First-principles data

When MnRu2Sb (Fm-3m) is calculated with r²SCAN+rVV10, the cell volume per atom is 14.8 A^3/atom.
When orthorhombic PtAg5 (Cmmm) is calculated with mBEEF, the cell volume per atom is 16.8 A^3/atom.
We ran LDA on tetragonal RuPt3 (P4/mmm) and found that its cell volume per atom is 14.3 A^3/atom.
We ran PBEsol on orthorhombic Al2PSb (Pmc21) (pressurized to 6 GPa) and found that its cell volume per atom is 22.7 A^3/atom.
When trigonal ZrSn2S2Se4 (P3m1) (uniaxial strain ∥ [0001]: -1.2%) is calculated with rVV10, the cell volume per atom is 25.5 A^3/atom.
We ran PET-OMAD-S (machine-learned potential) on hexagonal YRuAl (P-6m2) and found that its cell volume per atom is 19.1 A^3/atom.
When Sr2Ru4Ge2AsP (Amm2) (-1% biaxial strain in the (100) plane) is calculated with AM05, the cell volume per atom is 18.0 A^3/atom.
When NiTe2 (Pnnm) is calculated with HSE06, the cell volume per atom is 22.5 A^3/atom. When NiTe2 (P-3m1) is measured, the volume is 22.94 Å³/atom (diffraction).
We ran r²SCAN+rVV10 on trigonal NbWS2Te2 (P3m1) and found that its cell volume per atom is 22.6 A^3/atom.
We ran TM on monoclinic Rb2TlInO4 (P2/m) and found that its cell volume per atom is 16.2 A^3/atom.
We ran r²SCAN+rVV10 on 3R-molybdenum ditelluride (pressurized to 1.5 GPa) and found that its cell volume per atom is 24.9 A^3/atom. Experimentally, MoTe2 (P63/mmc) at ambient pressure has a volume of 24.96 Å³/atom (diffraction).
When tetragonal lithium indium oxide (I-42d) is calculated with PBEsol, the cell volume per atom is 12.8 A^3/atom.